Computed values

Task: estimate the HSE06 result for zinc-blende GaN [F-43m] (+3% uniaxial strain along [111], other dimensions held).
Answer: theoretical E_gap 2.7 eV
Experimentally, unstrained GaN (F-43m) has a band gap of 3.28 eV.

Task: estimate the BLYP result for SrPt₂Hg₃ [#191] (+1.12% [0001]/[11-20] shear strain).
Answer: theoretical E_gap 0.0 eV

Q: What does OFR2 give for cubic perovskite calcium stannate?
A: The theoretical E_gap is 1.9 eV.
Experiment gives CaSnO3 (perovskite, Pnma) an optical gap of 4.44 eV.

Task: estimate the evGW@r²SCAN result for GaBP₂ [#115] (-0.8% strain applied along the [100] axis).
Answer: theoretical E_gap 1.4 eV

Task: estimate the optB88-vdW result for YRh₂PtB [#123] (with the lattice vectors of LaRh₂PtB).
Answer: theoretical E_gap 0.0 eV

Task: estimate the HISS result for Ta₂GeSi₃ [#129].
Answer: theoretical E_gap 0.0 eV
In the lab, TaGe0.5Si1.5 (alloy) shows a band gap of 0 eV (metallic, no gap).

Task: estimate the GW (G0W0@r²SCAN) result for In₂GaP₃ [#119] (pressurized to 2 GPa).
Answer: theoretical E_gap 1.8 eV

Task: estimate the DD-r²SCANH result for ZnCd₄S₂Se₃ [#160] (ε_biax = +2% in the (0001) plane, all other strains zero).
Answer: theoretical E_gap 1.9 eV

Task: estimate the HSE06 result for RbK₂NaBr₄ [#10] ((001) biaxial strain, ε = -1.5%).
Answer: theoretical E_gap 5.3 eV

Q: What does HSE06 give for MoN2 [P63/mmc] (at 2.5 GPa)?
A: The theoretical E_gap is 1.6 eV.

Q: What does MN15 give for Mg2AuGaSe4 [I-42m] (at 2 GPa)?
A: The theoretical E_gap is 3.4 eV.

Task: estimate the LDA result for NaInSnF6 [P312].
Answer: theoretical E_gap 3.3 eV

Q: What does HSE06 give for WMoTe₄ [#35]?
A: The theoretical E_gap is 1.4 eV.

Task: estimate the HSE06 result for NiCu₂ [#139].
Answer: theoretical E_gap 0.0 eV

Q: What does GW (G0W0@HSE06) give for Cs₃Rb₃Au₂Br₄ [#12]?
A: The theoretical E_gap is 5.6 eV.

Q: What does M06-2X give for Be2PN3 [Cmc21]?
A: The theoretical E_gap is 9.2 eV.

Q: What does HSE06 give for TaCu₂ [#71]?
A: The theoretical E_gap is 0.0 eV.

Q: What does HSE06 give for In₃Al₃P₅Sb [#156]?
A: The theoretical E_gap is 0.2 eV.

Task: estimate the HSE06 result for zinc blende ZnS [#216] (+2% strain applied along the [110] axis).
Answer: theoretical E_gap 3.3 eV
When unstrained ZnS (F-43m) is measured, the band gap is 3.7 eV (295 K, optical transmission).

Q: What does HSE06 give for SbAlF₆ [#148]?
A: The theoretical E_gap is 6.0 eV.

Q: What does HLE17 give for Al₆P₃As₂Sb [#156] (with the lattice vectors of Ga₆P₃As₂Sb)?
A: The theoretical E_gap is 1.1 eV.

Q: What does HISS give for Li₂Al₂SeS₃ [#5]?
A: The theoretical E_gap is 4.7 eV.

Task: estimate the HSE06 result for Mg₃PI₃ [#6].
Answer: theoretical E_gap 3.2 eV

Q: What does LDA give for Pb₄CdSTe₄ [#166] (+3% strain applied along the [1-100] axis)?
A: The theoretical E_gap is 0.3 eV.